Computed values

tetragonal La1 N1 Pt1 (P4$_2$/mmc), (101) facet
functional: r2SCAN
work function Φ: 2.26 eV

monoclinic Al1 Cd4 In1 Mg12 Se18 Tl2 (Pm)
functional: DD-r2SCANH with spin-orbit coupling
calculated energy gap: 2.58 eV

orthorhombic Be1 Hg1 Te2 (Pna2$_1$)
functional: r2SCAN+rVV10
net magnetization: 0.00 μB per atom

orthorhombic Al1 Sb3 Ti5 (Pnma)
functional: r2SCAN
cell volume per atom: 18.8 Å³ per atom

cubic perovskite YRh$_3$B
functional: r2SCAN
crystallographic density D$_x$: 9.32 g/cm³
E$_{compound}$ − E$_{competing}$ phases: -52 meV atom⁻¹
cohesive energy per atom: 6.15 eV atom⁻¹
Fermi-level density of states: 0.60 per eV per atom

orthorhombic vanadium pentoxide (Pmmn)
functional: HSE06
calculated energy gap: 3.33 eV
measured: band gap = 2.34 eV

cubic Pb6 Pd1 Y2 (Fm$\bar{3}$m), (331) facet
functional: r2SCAN
remark: perhaps lowered by a distortion
specific surface energy: 0.21 J m⁻²

orthorhombic Ag12 S18 Sn1 Ti5 (C222$_1$), chlorine-on-sulfur substitution
functional: derived from HSE06, and from the study of a defect (r2SCAN+rVV10, against HSE06's band edges, with one trapped carrier's self-interaction removed)
ionized donor formation energy with the Fermi level at the conduction band minimum: 0.83 eV

Hf2PbN (P63/mmc), (0001) surface
functional: r2SCAN
E$_{ad}$ (intact H$_2$O, r2SCAN): -0.85 eV

BaH2S4 (P21)
functional: an optimally tuned hybrid with spin-orbit coupling
calculated energy gap: 3.39 eV

CaMgSe2 (R-3m)
functional: the study of doping limits (r2SCAN+rVV10, against HSE06's band edges)
p-type dopability limit above the valence band edge: -0.34 eV
depth of the n-type pinning level below the bottom of the conduction band: 0.37 eV
larger of the doping-limit offsets E$_C$ − E$_{lim}$(n) and E$_{lim}$(p) − E$_V$: 0.37 eV

ZrTa2N4 (Cmcm), (131) surface
functional: r2SCAN
specific surface energy: 1.77 J m⁻²

hexagonal Cu1 Rb1 Te1 (P6$_3$/mmc)
functional: HSE06 with spin-orbit coupling
calculated energy gap: 1.33 eV

orthorhombic thallium astatide (Cmcm)
functional: HSE06+D3
cell volume per atom: 38.5 Å³ per atom

rhombohedral Mg1 N7 Sc6 (R$\bar{3}$), (3$\bar{2}$$\bar{1}$2) facet, slab: large
functional: RPBE
H adsorption energy (RPBE): -1.54 eV
Cl adsorption energy (RPBE): -0.13 eV
difference in energy of adsorption (H minus Cl) at the GGA-RPBE level: -1.40 eV

trigonal Mg1 N2 Sc6 (P$\bar{3}$m1)
functional: r2SCAN
remark: the magnetic order is undecided
net magnetization: 0.00 μB per atom

MgGeO3 (P-31c)
functional: HSE06
calculated direct gap E$_g$^dir: 5.83 eV
calculated SOC-corrected band gap: 5.75 eV
measured: MgGeO3 (Pbca): optical gap = 5.68 eV (polycrystal, 295 K, diffuse reflectance)

YBi3O6 (P-1)
functional: r2SCAN+U
crystallographic density D$_x$: 8.14 g/cm³
E$_{compound}$ − E$_{competing}$ phases: 67 meV atom⁻¹

triclinic Al1 Ca2 Li1 Mg12 Ni4 O20 (P$\bar{1}$)
functional: r2SCAN+U+rVV10
minimum energy separation to the next conduction band for states near the CBM: 0.01 eV
minimum directional electron effective mass: 2.05 m_0
effective electron mass m$_n$* in the direction of largest mass: 25.2 m_0
abs(E$_c$↑ − E$_c$↓): 0.00 eV
CB to CB+1 separation ΔE at the CBM k-point: 0.04 eV
minimum energy spacing between the highest and second-highest valence bands near the band edge: 0.00 eV

orthorhombic Hf2 Sb1 (Pnnm)
functional: r2SCAN
net magnetization: 0.00 μB per atom

orthorhombic Ir3 Li1 O6 (Pnnm), (101) facet
functional: r2SCAN
work function Φ: 4.00 eV

tetragonal As8 Hf2 Li1 O32 Sc5 (I$\bar{4}$2m)
functional: r2SCAN
net magnetization: 0.00 μB per atom

KOsF6 (R-3)
functional: r2SCAN+rVV10
shear modulus of elasticity: 15 GPa
elastic modulus (E): 38 GPa

orthorhombic Cd1 Cs2 Mg2 S4 (Ibam)
functional: r2SCAN+rVV10
calculated energy gap: 3.36 eV